- ordered In0.2Ga0.6Al0.2As (space group Cm), neutral Ga vacancy (site 3 of 3), cell size N_atoms = 30: vdW-DF-cx (remark: doubtful) total spin magnetic moment of the cell 0.997 Bohr magnetons
- β-Ge3N4 (space group P63/m), (0001) surface, 4.6 Å film: DFT (PBEsol) electron affinity χ 5.67 eV
- Al2 Co1 Ni4 Si3 (space group Amm2), substitutional Ag impurity at the Ni site (next to 2 Al, 6 Ni and 6 Si), dopant: Ag, 12.5%: LAK density of states N(E) averaged over approximately E_F ± 0.4 eV 0.355 states/eV per atom
- F6 K1 Rb5 (space group C2/m): DFT (r2SCAN) conduction-band effective mass 0.49 mₑ
- TiGeSi2N4O2 (space group P1): DFT (PBE) static dielectric constant κ 8.0
- ordered InP0.5As0.5 (space group C222), substitutional Si impurity at the As site, biaxial ε_∥ = +1% in (110) ({100} in cubic indices), 1/8 substitution: DFT (r2SCAN) calculated maximum bandgap in the neighbourhood of the Fermi energy 0.223 eV, calculated gap between the highest occupied and lowest unoccupied levels 0.000 eV
- CuAu-ordered GaSb0.5As0.5, neutral antisite As on the Ga sublattice, vs. pure elements, 32 atoms/cell: DFT (PBE) formation enthalpy 1.40 eV
- Ti2MoAl (space group Fm-3m): DFT-LDA volume 15.0 Å^3/atom
- ZrTaC2 (space group R-3m), (11-20) surface, 4.8 Å film: PET-OMat-S (machine-learned potential) surface energy σ 3.21 J/m²
- Si2 Ti1 W1 (space group P-6m2), substitutional Mo impurity at the W site, 1 out of 9: DFT (r2SCAN) (remark: doubtful: it includes the strain energy of another functional's geometry) substitution energy E_sub -0.41 eV
- N7 Ti4 Zr3 (space group C2/m), neutral Ti vacancy (site 2 of 2), vs. pure elements, 42 atoms/cell: DFT (r2SCAN) formation enthalpy 2.71 eV
- As1 Cs1 Fe2 Si1 (space group I4mm): DFT (PBE) (remark: doubtful: it includes the strain energy of another functional's geometry) E_f -0.06 eV per atom
- Al3 Au1 La1 (space group I4mm): DFT (PBEsol) E_f -0.67 eV per atom
- Pd1 Si2 Ti1(100) surface (space group Pmn2_1), t_film = 7.8 Å: DFT-LDA calculated bandgap energy 0.00 eV
- orthorhombic tridymite (silicon(IV) oxide) (space group C222_1), (110) facet, t_film = 13.2 Å: DFT-LDA calculated direct gap E_g,dir 1.514 eV [experiment: bulk SiO2 (P42/mnm): optical gap = 8.75 eV (single crystal, 290 K, optical absorption threshold)]
- Co2 Fe1 Pt1 (space group Pmmm): r²SCAN+rVV10 density of states N(E) averaged over approximately E_F ± 0.4 eV 0.842 states/eV per atom, spin polarization near the Fermi level -68.70 %, largest atomic spin magnetic moment 2.948 Bohr magnetons